DFT results

Crystal & Symmetry & System & Functional & Mean atomic volume [Å³/atom] & measured \\
\hline
HfWSi & Pnma & - & vdW-DF-cx & 16.3 & - \\
intermetallic Hf2VAl3 & R-3m & - & DFT-r2SCAN & 17.3 & - \\
tantalum molybdenum boride (TaMoB2) & Amm2 & - & DFT-r2SCAN & 10.8 & - \\
lanthanum titanium tin oxide (La4Ti2SnO12) & R-3 & - & DFT-r2SCAN & 12.7 & - \\
NSiTi2 & P6_3/mmc & - & DFT-r2SCAN & 12.2 & - \\
V3C2 & R-3m & - & DFT-r2SCAN & 10.1 & - \\
Y2Zr2O7 & Fd-3m & - & DFT-r2SCAN & 13.1 & - \\
Pt4B & P4/nmm & - & DFT-r2SCAN & 13.9 & - \\
BPSi2 & I-42d & - & DFT-HSE06 & 15.1 & - \\
cesium erbium telluride (Cs3ErTe3) & C2/m & - & r2SCAN+rVV10 & 51.6 & - \\
Zr4SiC3 & Cmcm & - & DFT-r2SCAN & 14.3 & - \\
magnesium indium aluminum selenide (MgInAlSe4) & I-4 & - & r2SCAN+rVV10 & 26.9 & - \\
U2Fe3Si & P63/mmc & - & DFT-PBEsol & 13.6 & - \\
calcium lanthanum tin oxide (CaLa2SnO6) & R-3 & - & r2SCANh & 14.4 & - \\
intermetallic Y3Ag2 & P4/mbm & spin-paired calculation & r2SCAN+rVV10 & 25.8 & - \\
pyrite-type SnO2 & Pa-3 & - & r2SCAN+rVV10 & 11.0 & SnO2 (P42/mnm): volume 11.92 Å³/atom (diffraction) \\
yttrium sulfide (Y4S5) & I4/m & - & DFT (LDA) & 21.8 & - \\
intermetallic ScRh5 & Cmmm & - & r2SCAN+rVV10 & 14.3 & - \\
Ba2MnV2O8(OH) & P21/m & - & r2SCAN+U & 13.7 & volume 13.60 Å³/atom (293 K, diffraction) \\
AgCO3 & C2/c & - & DFT-r2SCAN & 11.7 & - \\
tetragonal Ba2Cu3O6Y & - & - & r2SCAN+U & 14.7 & volume 14.75 Å³/atom (diffraction) \\
NiTeO4 & P21/c & - & r2SCAN+U & 11.0 & - \\
intermetallic Ti3Zn & Pm-3m & - & DFT-r2SCAN & 16.1 & - \\
ullmannite-type PdSSb & - & - & r2SCAN+rVV10 & 20.0 & - \\